Within PBE+D3(BJ), Zn2SeTe (space group R3m) is found to have a theoretical smallest direct gap of 0.605 eV. Measurements on ZnSe0.5Te0.5 (alloy, F-43m) find a band gap of 2.3 eV. Within GW (G0W0@PBE), hexagonal BN is found to have a theoretical smallest direct gap of 5.122 eV. When BN (hexagonal (layered), P63/mmc) is measured, the smallest direct gap is 6.42 eV (film, 300 K, photocurrent excitation spectroscopy).